Computed values

r2SCAN gives orthorhombic NaSnAs [Pca2<sub>1</sub>] a volume of 26.0 Å³/atom.
As measured, NbC (Fm-3m) has a volume of 11.16 Å³/atom (diffraction). r2SCAN gives rhombohedral NbC [R-3m] a volume of 11.2 Å³/atom.
HSE06 predicts that monoclinic HB<sub>4</sub>O<sub>5</sub>F<sub>3</sub> [Pc] has a calculated least direct gap of 10.00 eV.
r2SCAN gives CrB-type ZrAl a phonon-limited resistivity at 300 K along the best direction of 18.27 μΩ cm, a ratio of the highest to the lowest resistivity by direction of 2.56, a phonon-limited resistivity at 77 K by Ziman's formula in r2SCAN of 4.76 μΩ cm, a rise of the phonon-limited resistivity with temperature at 300 K in r2SCAN of 0.36 % per K, a Drude lifetime of the electrons at 300 K in r2SCAN of 8.2 fs and a plasma energy in r2SCAN of 4.48 eV.
r2SCAN, for the best-conducting or the mean polarisation gives Mg3NiZnSn3 [Cm] an energy of the lowest plasmon for the best-conducting or the mean polarisation of 13.35 eV.
PBEsol, harmonic predicts that Ba2ScSbO6 [Fm-3m] (element: Sb) has a root-mean-square displacement of Sb along one axis at 298 K by PBEsol of 0.049 Å.
r2SCAN predicts that Li5Ga4 [P-3m1] has a formation energy of -0.37 eV/atom.
Boltzmann equation in PET-MAD, on a structure that the potential relaxed and DFT didn't gives LuYO2Te [P4/nmm] (temperature: 300) a mean lattice thermal conductivity at 300 K by the Boltzmann equation in a learned potential of 8.58 W/(m K), a lattice thermal conductivity in its best direction at 300 K by the Boltzmann equation in a learned potential of 11.94 W/(m K), a lattice thermal conductivity in its worst direction at 300 K by the Boltzmann equation in a learned potential of 1.86 W/(m K), a ratio of the best direction's lattice thermal conductivity to the worst's at 300 K by the Boltzmann equation in a learned potential of 6.43, a mean lattice thermal conductivity with one isotope of each element at 300 K by the Boltzmann equation in a learned potential of 8.72 W/(m K) and a mean width of the phonons, as a share of their frequency, at 300 K by the Boltzmann equation in a learned potential of 1.2 %.
r2SCAN predicts that Y2SiBr [R-3m] has a density of 4.51 g/cm³, a cohesive energy of 4.76 eV/atom and a states at Fermi level of 0.427 per eV per atom.
PBEsol gives tetragonal HfTiOs<sub>2</sub> [P4/mmm] a phonon-limited resistivity at 300 K along the best direction of 4.00 μΩ cm, a ratio of the highest to the lowest resistivity by direction of 1.04, a phonon-limited resistivity at 77 K by Ziman's formula of 0.50 μΩ cm, a rise of the phonon-limited resistivity with temperature at 300 K of 0.38 % per K, a Drude lifetime of the electrons at 300 K of 59.4 fs and a plasma energy in PBEsol of 4.51 eV.
r2SCAN gives orthorhombic RbYMo<sub>2</sub>O<sub>8</sub> [Pbcn] a static dielectric constant of 9.4.
r2SCAN+rVV10 gives monoclinic BiPdNbO<sub>5</sub> [Pm] (remark: or more) a hole mass in the heaviest direction of 50 mₑ.
Boltzmann equation in PET-MAD, on a structure that the potential relaxed and DFT didn't gives orthorhombic KP [P2<sub>1</sub>2<sub>1</sub>2<sub>1</sub>] (temperature: 300) a mean lattice thermal conductivity at 300 K by the Boltzmann equation in a learned potential of 0.99 W/(m K), a lattice thermal conductivity in its best direction at 300 K by the Boltzmann equation in a learned potential of 1.42 W/(m K), a lattice thermal conductivity in its worst direction at 300 K by the Boltzmann equation in a learned potential of 0.74 W/(m K), a ratio of the best direction's lattice thermal conductivity to the worst's at 300 K by the Boltzmann equation in a learned potential of 1.91, a mean lattice thermal conductivity with one isotope of each element at 300 K by the Boltzmann equation in a learned potential of 0.99 W/(m K) and a mean width of the phonons, as a share of their frequency, at 300 K by the Boltzmann equation in a learned potential of 3.5 %.
In experiments on Bi2Se3 (R-3m), the volume is 28.38 Å³/atom (diffraction). r2SCAN+rVV10 predicts that monoclinic Bi<sub>2</sub>Se<sub>3</sub> [C2/c] has a volume of 30.6 Å³/atom.
r2SCAN+rVV10, from the Fermi surface gives Lu3Sn2Ge3 [Cmcm] a mean plasma frequency of 3.83 eV.
anisotropic Eliashberg theory in PBEsol predicts that tetragonal Pd<sub>4</sub>PtAlI<sub>2</sub> [I4/mmm] has a superconducting temperature by anisotropic Eliashberg theory of 0.0 K.
PBEsol gives tetragonal NdRe<sub>6</sub>Si<sub>2</sub> [I4/mmm] a density of 15.11 g/cm³ and a states at Fermi level of 0.52 per eV per atom.
r2SCAN+rVV10 predicts that orthorhombic LiLaSnS<sub>4</sub> [Ama2] has a density of 3.96 g/cm³, an energy above competing phases of 40 meV/atom and a cohesive energy of 4.55 eV/atom.
HSE06 gives orthorhombic RbIBrCl [Pnma] a calculated band gap of 3.18 eV.
Boltzmann equation in r2SCAN+U gives monoclinic Ca<sub>2</sub>MgMoO<sub>6</sub> [P2<sub>1</sub>/c] (temperature: 300) a mean lattice thermal conductivity in r2SCAN+U at 300 K of 4.81 W/(m K), a lattice thermal conductivity in its worst direction at 300 K by the Boltzmann equation in r2SCAN+U of 4.48 W/(m K), a ratio of the best direction's lattice thermal conductivity to the worst's at 300 K by the Boltzmann equation in r2SCAN+U of 1.17, a mean width of the phonons, as a share of their frequency, in r2SCAN+U at 300 K of 2.3 % and a share of the lattice thermal conductivity that is tunnelling between modes at 300 K by the Boltzmann equation in r2SCAN+U of 12 %.
PBEsol predicts that cubic Pd<sub>2</sub>CuBe [Fm-3m] has a formation energy of -0.36 eV/atom.
r2SCAN gives rhombohedral Cs<sub>2</sub>Pb<sub>2</sub>Si<sub>3</sub>O<sub>9</sub> [R3] (remark: without LO-TO splitting) a highest zone-center phonon frequency of 995 cm-1.
When ZnTe (F-43m) is measured, the formation enthalpy is -28.1 kcal/mol (298 K). r2SCAN gives ZnTe [R3m] a formation energy of -0.56 eV/atom.
r2SCAN+rVV10 predicts that alpha-MgCl<sub>2</sub> has a net magnetic moment of 0.00 μB/atom.
r2SCAN+U gives alpha-Li<sub>3</sub>VF<sub>6</sub> a density of 3.07 g/cm³ and an energy above competing phases of -1 meV/atom.
PBEsol, with HSE06's band energies gives trigonal TlLaCd<sub>2</sub>Se<sub>4</sub> [P-3m1] (carriers: electrons) an electron mobility from full matrix elements, along the best axis of 280 cm²/(V s), an electron mobility in the basal plane, where the crystal is tetragonal, trigonal or hexagonal of 280 cm²/(V s), an electron mobility along c, where the crystal is tetragonal, trigonal or hexagonal of 180 cm²/(V s), a weighted electron mobility, the mobility times the density-of-states mass to the power 3/2 of 19 cm²/(V s), a momentum relaxation time of electrons of 25 fs and a size of the Seebeck coefficient with 10¹⁸ electrons per cm³, by that model of 270 μV/K.
r2SCAN gives tetragonal Fe<sub>2</sub>IrZn [P4/mmm] a density of 11.80 g/cm³, an energy above competing phases of 150 meV/atom, a cohesive energy of 4.54 eV/atom and a states at Fermi level of 0.22 per eV per atom.
r2SCAN+rVV10 predicts that CsCl-type RbH has a net magnetic moment of 0.00 μB/atom.
Experimentally, ZnAl2Se4 (Fd-3m) has a density of 4.84 g/cm³ (spinel, high-pressure phase, made at 4.5 GPa and 400 C, X-ray density). r2SCAN predicts that spinel ZnAl<sub>2</sub>Se<sub>4</sub> has a density of 4.87 g/cm³, an energy above competing phases of 42 meV/atom and a cohesive energy of 3.63 eV/atom.
HSE06 predicts that rhombohedral MgZnGe<sub>2</sub>O<sub>6</sub> [R3] has a formation energy of -1.93 eV/atom.
r2SCAN, from the Fermi surface gives tetragonal Ru<sub>2</sub>VGa [P4/mmm] a mean plasma frequency of 1.13 eV.
vdW-DF3-opt2 gives orthorhombic KF<sub>5</sub> [Fmm2] a volume of 14.6 Å³/atom.